Calculated properties

1. SbSeCl in C2/m, #12, +2% biaxial strain parallel to (100): PET-MAD-S 1.6+D3(BJ) (machine-learned potential) lowest optical phonon at the zone centre (negative if imaginary) 24.74 cm⁻¹
2. Ga4SiGeSe2 in I-4, #82: GGA-PBEsol longitudinal speed of sound in a polycrystal 4.658 km/s, transverse speed of sound in a polycrystal 2.635 km/s, elastic Debye temperature 305.6 K
3. Hf2SrBa2O7 in I4/mmm, #139: r²SCAN lowest optical phonon at the zone centre (negative if imaginary) 38.96 cm⁻¹
4. CsH2As in C2, #5: r²SCAN density 3.631 g/cm³, mean distance to the nearest neighbour 2.000 Å, lattice constant a 6.265 Å, lattice constant b 6.036 Å, lattice constant c 5.075 Å, β of the conventional cell 90.03 °
5. BaGeS2 in Pm, #6: HSE06 volume 26.3 Å³ per atom
6. Ti3CN2 in Immm, #71: LDA density of states within about 0.2 eV of the Fermi level 0.363 states/eV per atom
7. La3CdO in Pm-3m, #221, [110] axis strained uniaxially by +2%: PET-MAD-S 1.6 (machine-learned potential) (remark: without LO-TO splitting) highest zone-center phonon 323 cm⁻¹
8. Mg2Si2Bi3Sb in C2, #5: r²SCAN hole mass (harmonic mean over directions) 0.061 m_e, shear modulus (Hill average) 18.70 GPa, Young's modulus (Hill average) 48.78 GPa, Poisson's ratio (Hill average) 0.304, longitudinal speed of sound in a polycrystal 3.485 km/s
9. ordered Al0.5In0.5N in Pmn21, #31: HSE06 computed smallest direct gap 2.207 eV; vs expt.: Al0.5In0.5N (alloy, wurtzite, P63mc): optical gap = 2.56 eV (film, sputtered on sapphire, degenerate n-type 10^20-10^21 cm-3, Burstein-Moss shifted)
10. Na2SrGeCl6 in R3: GGA-PBEsol volume 26.5 Å³ per atom
11. C49-titanium disilicide: HSE06 volume 14.0 Å³ per atom; vs expt.: TiSi2 (Fddd): volume = 14.14 Å³/atom (diffraction)
12. BaTiO3 in Amm2: HSE06 computed smallest direct gap 4.167 eV; vs expt.: BaTiO3 (tetragonal, P4mm): smallest direct gap = 3.05 eV (single crystal, 298 K, from k^2 extrapolation, optical absorption edge)